Computed values

TiFe<sub>2</sub>Pd [P4mm, #99]; DFT (PBE) (remark: without LO-TO splitting); highest zone-center phonon: 261 cm⁻¹
Li<sub>4</sub>Hf<sub>2</sub>SiGeO<sub>10</sub> [P-4m2, #115]; MACE-MPA-0 (machine-learned potential) (remark: without LO-TO splitting); highest zone-center phonon: 899 cm⁻¹
Mg<sub>3</sub>SbBi [P3m1, #156], +1.6% biaxial strain in the (0001) plane; MACE-MPA-0 (machine-learned potential) (remark: without LO-TO splitting); highest zone-center phonon: 210 cm⁻¹
PtCoOSe [R3m, #160]; PET-MAD-S 1.6 (machine-learned potential) (remark: without LO-TO splitting); highest zone-center phonon: 623 cm⁻¹
Au<sub>2</sub>Ge<sub>2</sub>S<sub>5</sub> [P-3m1, #164]; PET-OMat-S (machine-learned potential) (remark: without LO-TO splitting); highest zone-center phonon: 240 cm⁻¹
rock-salt CaSe [Fm-3m, #225], at 0.5 GPa; PW91 (remark: without LO-TO splitting); highest zone-center phonon: 174 cm⁻¹; vs measured: CaSe (Fm-3m) at ambient pressure: highest zone-centre phonon 168 cm⁻¹ (single crystal, infrared reflection)
ordered Ta<sub>0.5</sub>Nb<sub>0.5</sub>N [P-6m2, #187], +1% biaxial strain in the (11-20) plane; DFT (PBE) (remark: without LO-TO splitting); highest zone-center phonon: 621 cm⁻¹
GeGa2Te4, sheet; MACE-MPA-0 (machine-learned potential) (remark: without LO-TO splitting); highest zone-center phonon: 184 cm⁻¹
BaCdF<sub>4</sub> [P4/mmm, #123]; PET-MAD-S 1.6 (machine-learned potential) (remark: without LO-TO splitting); highest zone-center phonon: 368 cm⁻¹
tetragonal rutile SnO<sub>2</sub>, +3% biaxial strain in the (001) plane, other dimensions held; rigid-ion Morse (force field) (remark: without LO-TO splitting); highest zone-center phonon: 775 cm⁻¹; vs measured: unstrained SnO2 (rutile, P42/mnm): highest zone-centre phonon 779.2 cm⁻¹ (powder, Raman)
MoAg [Cmmm], +1.2% uniaxial strain along [100]; DFT (PBEsol) (remark: without LO-TO splitting); highest zone-center phonon: 211 cm⁻¹
NbOI<sub>2</sub> [C2, #5], -1% uniaxial strain along [001]; r²SCAN+rVV10 (remark: without LO-TO splitting); highest zone-center phonon: 463 cm⁻¹; vs measured: unstrained NbOI2 (C2): highest zone-centre phonon 612 cm⁻¹ (Raman)
AlAs, +1.5% biaxial strain in the (001) plane; DFT (PBE) (remark: without LO-TO splitting); highest zone-center phonon: 340 cm⁻¹; vs measured: unstrained AlAs (zinc blende, F-43m): highest zone-centre phonon 363 cm⁻¹ (Raman)
Ga<sub>2</sub>AlAs<sub>3</sub> [Cm, #8]; GFN1-xTB (tight binding) (remark: without LO-TO splitting); highest zone-center phonon: 337 cm⁻¹
AlN [Fm-3m], +2% biaxial strain in the (111) plane; DFT (PBEsol) (remark: without LO-TO splitting); highest zone-center phonon: 424 cm⁻¹; vs measured: AlN (F-43m): highest zone-centre phonon 646 cm⁻¹ (film, infrared spectroscopic ellipsometry)
Co<sub>2</sub>PtAl<sub>2</sub> [I4/mmm, #139]; SevenNet-l3i5 (machine-learned potential) (remark: without LO-TO splitting); highest zone-center phonon: 341 cm⁻¹